Within DFT-r2SCAN, high-temperature cubic Ni<sub>3</sub>Sn is found to have a theoretical E<sub>g</sub> of 0.00 eV. Measurements on Ni3Sn (P63/mmc) find a band gap of 0 eV (metallic, no gap). Within DFT-HSE06, KNi<sub>2</sub>AlO<sub>6</sub> [P-31m, #162] is found to have a theoretical E<sub>g</sub> of 3.30 eV. TlAu3Se2 [C2/m] was studied in DFT-PBEsol, where its theoretical E<sub>g</sub> equals 0.48 eV. ScB [R-3m] was studied in DFT-PBE, where its theoretical E<sub>g</sub> equals 0.00 eV. K2NaCoCl6 [R-3] was studied in r2SCAN+rVV10, where its theoretical E<sub>g</sub> equals 1.76 eV. CaGa<sub>2</sub>O(BO<sub>3</sub>)<sub>2</sub> [R32, #155] was studied in DFT-HSE06, where its theoretical E<sub>g</sub> equals 5.76 eV. Within r2SCAN+rVV10, Sc<sub>2</sub>CF<sub>2</sub> [Cmce, #64] is found to have a theoretical E<sub>g</sub> of 1.23 eV. Be<sub>2</sub>HBO<sub>3</sub>F<sub>2</sub> [P1, #1] was studied in DFT-HSE06, where its theoretical E<sub>g</sub> equals 8.99 eV. Within DFT-PBE, SiNH [Pca2<sub>1</sub>, #29] is found to have a theoretical E<sub>g</sub> of 5.22 eV. CaMg3Te4 [P-43m] was studied in DFT-r2SCAN, where its theoretical E<sub>g</sub> equals 2.99 eV. face-centered cubic Pa was studied in DFT-r2SCAN, where its theoretical E<sub>g</sub> equals 0.00 eV. As measured, Pa (phase not stated) has a band gap of 0 eV (metallic, no gap). MnVO<sub>3</sub>(SO<sub>4</sub>) [P2<sub>1</sub>, #4] was studied in r2SCAN+rVV10, where its theoretical E<sub>g</sub> equals 0.77 eV. Within DFT-r2SCAN, Ti<sub>4</sub>NH<sub>3</sub> [Cmmm, #65] is found to have a theoretical E<sub>g</sub> of 0.00 eV. chalcopyrite AgGaSe<sub>2</sub> [I-42d, #122] was studied in DFT-HSE06, where its theoretical E<sub>g</sub> equals 1.40 eV. As measured, it has a band gap of 1.8 eV (powder, optical band gap). BaSrAsI [P-3m1, #164] was studied in DD-RSH-CAM with spin-orbit coupling, where its theoretical E<sub>g</sub> equals 2.40 eV. Within DFT-r2SCAN, LaAuAl [P-6m2, #187] is found to have a theoretical E<sub>g</sub> of 0.00 eV. BaCaRhH<sub>5</sub> [P4/nmm, #129] was studied in DFT-HSE06, where its theoretical E<sub>g</sub> equals 0.92 eV. CsFe(CN)3 [R3m] was studied in DFT-PBEsol, where its theoretical E<sub>g</sub> equals 1.99 eV. CoNiB [Fmmm, #69] was studied in DFT-r2SCAN, where its theoretical E<sub>g</sub> equals 0.00 eV. GeAs2Te4 [R-3m] was studied in DFT-HSE06, where its theoretical E<sub>g</sub> equals 0.45 eV. Within DFT-r2SCAN, Ni<sub>4</sub>CdIn [F-43m, #216] is found to have a theoretical E<sub>g</sub> of 0.00 eV. Within HSEsol, NaMgAs [Pnma, #62] is found to have a theoretical E<sub>g</sub> of 1.80 eV. Within DFT-r2SCAN, K<sub>2</sub>Nb<sub>2</sub>WO<sub>9</sub> [Cm, #8] is found to have a theoretical E<sub>g</sub> of 1.78 eV. Within DFT-HSE06, LiBaP [P6<sub>3</sub>/mmc, #194] is found to have a theoretical E<sub>g</sub> of 1.68 eV.